## La4NiPdN4 [Cmmm], (001) biaxial strain, ε = +2.4%
DFT-r2SCAN results
atomic volume: 18 Å3/atom

## V2Re2Mo3 [C2/m]
DFT-r2SCAN results
computed energy gap: 0.0 eV

## Hf2N2Se [P63/mmc], (0001) biaxial strain, ε = -1.6%
DFT-PBEsol results
electron band mass: 0.40 m_e

## ZrPdSi [P-62m]
MS0 results
atomic volume: 16 Å3/atom

## Fe13CoIr2 [P4/mmm]
DFT-r2SCAN results
bulk modulus K: 203 GPa

## MoPd3 [P63/mmc]
DFT-HSE06 results
mean density of states in a window of roughly ±0.2 eV centred on E_F: 0.631 states/eV per atom
Hill shear modulus: 84.35 GPa
modulus of elasticity (Hill average): 225.4 GPa
elastic stiffness c11: 361.7 GPa
elastic stiffness c12: 197.5 GPa
elastic stiffness c13: 137.6 GPa

## V2Ni3 [Cmcm]
DFT-PBEsol results
lowest ω_opt(Γ) (< 0 if imaginary): 145.4 cm⁻¹

## Ti4Co3IrP4 [P-43m], fixed Ti4Co3IrAs4 cell
DFT-r2SCAN results
computed energy gap: 1.1 eV

## MoCr2AlC2 [P63/mmc]
PET-OMat-S (machine-learned potential) results
atomic volume: 11 Å3/atom

## Si3Nb2C2N3 [R3m], at 16 GPa
DFT-r2SCAN results
atomic volume: 9 Å3/atom

## LiNi3C [Pm-3m]
PBEsol+DMFT results
largest persistent d-electron local moment in the paramagnet: 0.126 μ_B
maximum equal-time d-shell moment: 1.032 μ_B
mass enhancement m*/m: 1.397

## Ba3Mg3In2Ga [P-62m], (11-20) biaxial strain, ε = +1%
DFT-HSE06 results
mean density of states in a window of roughly ±0.2 eV centred on E_F: 0.777 states/eV per atom
strain-induced change in total energy: 0.754 meV atom⁻¹
mean biaxial stress (tension positive): 0.420 GPa

## SiGeO4 [Cmmm]
SevenNet-0 (machine-learned potential) results
atomic volume: 9 Å3/atom

## AgTiSnS4 [Imma], +2% axial strain along [001] at fixed cross-section
DFT-r2SCAN results
mean NN distance: 2.500 Å
minimum first-shell distance around Ag: 2.517 Å
longest Ag–neighbour distance in the first coordination sphere: 2.545 Å

## AcLaTl2Te3Se [Pm]
DFT-HSE06 results
length of lattice vector a: 8.096 Å
lattice constant b: 4.667 Å
c lattice constant: 8.519 Å
volumetric mass density: 6.705 g/cm3
mean NN distance: 3.226 Å

## P2OS2 [C2/m]
HSE06+D3 results
computed energy gap: 2.1 eV

## ScRh [P4/mmm]
vdW-DF3-opt2 results
atomic volume: 16 Å3/atom
expt.: ScRh (Pm-3m): volume = 16.45 Å³/atom (diffraction)

## C14H18Br2At2N2 [P-1], +0.75% uniaxial strain parallel to [100]
DFT-HSE06 results
computed lowest direct bandgap: 3.540 eV

## A15 Cr3Pt [Pm-3n], at 2.5 GPa
DFT-r2SCAN results
atomic volume: 12 Å3/atom
expt.: Cr3Pt (Pm-3n) at ambient pressure: volume = 13.03 Å³/atom (diffraction)

## MnSeO4 [Cmcm], (001) biaxial strain, ε = -1.5%
DFT-r2SCAN results
length of lattice vector a: 5.490 Å
lattice constant b: 8.226 Å
c lattice constant: 6.890 Å
volumetric mass density: 4.224 g/cm3
mean NN distance: 1.725 Å
minimum first-shell distance around O: 1.638 Å
expt.: unstrained MnSeO4 (α, NiSO4 type, Cmcm): density = 4.311 g/cm³ (X-ray density)

## Nb5MoC3N3 [P3m1]
PET-OMat-S (machine-learned potential) results
Hill shear modulus: 169.3 GPa
modulus of elasticity (Hill average): 426.8 GPa
elastic stiffness c11: 517.6 GPa
elastic stiffness c12: 177.1 GPa
elastic stiffness c13: 154.2 GPa
elastic stiffness c33: 675.5 GPa

## HgCu5 [P-62m]
DFT-r2SCAN results
mean density of states in a window of roughly ±0.2 eV centred on E_F: 0.275 states/eV per atom

## RhRu7 [Fm-3m]
DFT (LDA) results
mean density of states in a window of roughly ±0.2 eV centred on E_F: 1.018 states/eV per atom

## TiFeCoSi [P4222]
DFT-PBEsol results
magnetic moment per atom: 0.2 μB per atom
expt.: TiFeCoSi (F-43m): saturation moment per atom = 0.3108 μB (magnetometry)

## MoAu5 [P2/m], +0.8% biaxial strain in the (001) plane
HISS results
computed energy gap: 0.0 eV

## MgZrCoRh [P-42m]
MACE-MPA-0 (machine-learned potential) results
Hill shear modulus: 53.18 GPa
modulus of elasticity (Hill average): 139.7 GPa
elastic stiffness c11: 184.2 GPa
elastic stiffness c12: 106.8 GPa
elastic stiffness c13: 90.74 GPa
elastic stiffness c33: 180.9 GPa

## BaCo3Cu2 [P6/mmm]
DFT-r2SCAN results
mean density of states in a window of roughly ±0.2 eV centred on E_F: 0.573 states/eV per atom
spin polarisation of the electronic states near the Fermi level: -52.89 %
Hill shear modulus: 30.44 GPa
modulus of elasticity (Hill average): 81.95 GPa
elastic stiffness c11: 127.3 GPa
elastic stiffness c12: 85.43 GPa

## HgPbSe2 [P-4m2]
MACE-MPA-0 (machine-learned potential) results
heat of formation: -0.3 eV atom⁻¹

## Cd3Hg4S3Se4 [R3m], fixed Cd3Pb4S3Se4 cell
optPBE-vdW results
remark: doubtful: a control may not isolate what it is meant to, or may not be quite as described
mean density of states in a window of roughly ±0.4 eV centred on E_F: 0.231 states/eV per atom

## Cs2K2ZnBi2 [R-3m]
DFT-PBEsol results
elastic stiffness c33: 28.91 GPa
elastic stiffness c44: 3.48 GPa
ν (Hill average): 0.279
longitudinal wave velocity of the polycrystalline aggregate: 2.109 km/s
transverse acoustic velocity v_T in polycrystalline form: 1.167 km/s
Debye temperature Θ_D from the average sound velocity: 106.9 K

## BaAl2TiO6 [R-3]
DFT-r2SCAN results
remark: doubtful
electron band mass: 2.62 m_e

## Ti2Nb2MoNi [P4mm], -3% biaxial strain in the (110) plane
EV93 results
mean density of states in a window of roughly ±0.2 eV centred on E_F: 1.053 states/eV per atom